Calculated properties

Crystal  Symmetry  Case  Method  Remark  Calculated energy gap [eV]  expt.
SnNb2O6  C2/c  -1.2% uniaxial strain along [100]  LDA  -  1.7  unstrained SnNb2O6 (C2/c): optical gap = 2.33 eV (roughly, with about 2.45 eV in most powders from a flux, at an unstated temperature, by diffuse reflectance)
ordered InP0.25As0.5Sb0.25  P-4m2, #115  -  r²SCAN0  -  1.1  -
NbW5  C2/m, #12  -  HSE06  -  0.0  -
VCuCd2  P4/mmm  -  LAK  -  0.0  -
W2N3Br3  Pm  on the lattice of W2N3I3  rVV10  -  0.0  -
Ba5As2OTe  P4/mmm, #123  -  vdW-DF3-opt1  -  0.5  -
AgCd2AlSe4  Cm  -  HSE06  -  1.2  -
In6GaN7  R3, #146  -  r²SCAN0  -  1.7  -
AlB2N2P  P3m1, #156  using the GaB2N2P cell parameters  HSE06  -  1.2  -
ordered BeZnS0.5Te1.5  Pmm2, #25  under 2 GPa  HSE06  -  2.3  -
Sr8TiRuO12  R-3, #148  -  HSE06  -  2.1  -
Lu2S3  Pnma, #62  uniaxially strained by +2% along [001]  HSE06  -  1.6  unstrained Lu2S3 (R-3c): band gap = 3.44 eV (295 K, optical absorption edge)
Sr2Ag2PtO2Se2  I4/mmm, #139  -  HSE06  doubtful  0.5  -
MgZn5Se2Te4  P3m1, #156  -  HSE06  -  1.7  -
Pb2ZnS3  Amm2  -  HSE06  -  1.1  -
CoNi5  P4/mmm, #123  -  HSE06  -  0.0  -
Zn2Sb2O7  C2/m, #12  uniaxially strained by +2.4% along [001]  GW (G0W0 from HSE06)  -  4.3  -
ordered Mg1.5Zn0.5PbS2Se  P1, #1  under biaxial strain of +1.5% in the (001) plane  TPSSh  -  2.6  -
GePb8C3  P3m1, #156  under biaxial strain of +0.5% in the (0001) plane  HSE06  -  0.0  -
K3SbO4  P-43n, #218  -4.5% biaxial strain in (001), no Poisson relaxation  r2SCAN  -  3.4  -
Fe13Ge3  Pm-3m  -  HSEsol  -  0.0  -
NaLi2AcP2  P-3m1, #164  under uniaxial strain of +1.6% in the [0001] direction, other dimensions fixed  r2SCAN  doubtful: the cell may not be fully relaxed  1.2  -
V4AgAuS8  Cm, #8  under 3 GPa  r2SCAN  -  0.0  -
KZnCdBO3Cl2  R3  at 0.5 GPa  PBEsol0  -  5.4  -
ZnCdHg3S2Te3  Pm  -1% biaxial strain in the (001) plane  HSE06  -  0.0  -
TlPbCl3  Pnma  on the lattice of TlPbBr3  r²SCAN0  doubtful: a control may not isolate what it is meant to, or may not be quite as described  5.0  -
Co3Pt4Cu5  P3m1  -0.75% uniaxial strain along [11-20]  PBEsol  -  0.0  -
FeN  F-43m, #216  using the ZnN cell parameters  LDA  -  0.0  -
KAgCrO4  I-4  -  vdW-DF-C09  -  2.0  -
Rb2KNb3O9  P3m1, #156  under 6 GPa  HSE06  -  3.7  -
VPtSe4  C2/m  -  N12  -  0.0  -
C11H24Cl6In2Te2  P-1, #2  -  rVV10  -  3.1  -